Computed values

We ran LAK on Ba<sub>2</sub>LaAu<sub>3</sub>O<sub>7</sub> in Pmmm (remark: doubtful: it includes the strain energy of another functional's geometry) and found that its ΔE<sub>f</sub> is -1.7 eV atom⁻¹.
When TaMoIrCo<sub>5</sub> in Amm2 (ε<sub>biax</sub> = +3% in the (001) plane) is calculated with PBE, the unit cell dimension a is 4.308 Å, the unit-cell edge length b is 5.414 Å, the length of lattice vector c is 8.827 Å, the theoretical density is 12.32 g cm⁻³, the mean NN distance is 2.520 Å and the min. Ir–1NN distance is 2.487 Å.
When GaAl<sub>3</sub>N<sub>4</sub> in P-43m (ε<sub>biax</sub> = -2% in the (001) plane) is calculated with WC, the strain energy per atom is 7.830 meV/atom and the ⟨σ<sub>∥</sub>⟩ (tension positive) is -5.840 GPa.
We ran rev-vdW-DF2 on PbSnCSe in R3m and found that its unit cell dimension a is 3.700 Å, its length of lattice vector c is 26.20 Å, its theoretical density is 6.685 g cm⁻³ and its mean NN distance is 2.465 Å.
We ran rSCAN on molybdenum mononitride in P6<sub>3</sub>/mmc (at 12 GPa) and found that its electronic density of states near the Fermi level (within about 0.2 eV) is 0.350 states/eV per atom.
We ran LDA on TiSiC<sub>2</sub> in Cm (ε<sub>biax</sub> = +1.6% in the (001) plane) and found that its directionally averaged hole effective mass (harmonic mean) is 0.910 m0.
We ran r2SCAN on HfZrN2O in Cm (+4.5% biaxial strain in the (010) plane) and found that its volume per atom is 13 Å³ per atom.
When cuprite-type silver oxide (-0.75% uniaxial deformation along [110]) is calculated with PBEsol, the frequency of the lowest Γ-point optical mode (negative values denote imaginary frequencies) is 43.27 cm-1.
We ran LDA on IrCu2NiAl4 in Pmm2 (remark: doubtful: it includes the strain energy of another functional's geometry) and found that its ΔE<sub>f</sub> is -0.5 eV atom⁻¹.
When Si<sub>3</sub>C<sub>2</sub>Ge in P3m1 (at 20 GPa) is calculated with r2SCAN, the electronic density of states near the Fermi level (within about 0.4 eV) is 0.158 states/eV per atom.
We ran GFN1-xTB (tight binding) on Ge3Si in P-6m2 (-2% uniaxial strain along [0001]) and found that its volume per atom is 23 Å³ per atom.
We ran PBEsol on rock-salt ZnS in Fm-3m (remark: doubtful) and found that its electronic density of states near the Fermi level (within about 0.2 eV) is 0.134 states/eV per atom.
When In<sub>2</sub>Ga<sub>2</sub>P<sub>3</sub>Sb in Pm is calculated with PBE, the calculated energy gap is 0.0 eV.
We ran GFN1-xTB (tight binding) on TiSi<sub>6</sub>C<sub>7</sub> in R3m (ε<sub>biax</sub> = +0.75% in the (0001) plane) and found that its CBM effective mass is 1.64 m0.
We ran PBEsol on GaAl<sub>5</sub>As<sub>6</sub> in Pmm2 ([010] axis strained by +2%, remaining dimensions unchanged) and found that its CBM effective mass is 0.28 m0.
We ran PBEsol on wurtzite aluminum antimonide (ε<sub>biax</sub> = +1% in the (10-10) plane) and found that its volume per atom is 29 Å³ per atom. In experiments on unstrained AlSb (F-43m), the volume is 28.86 Å³/atom (diffraction).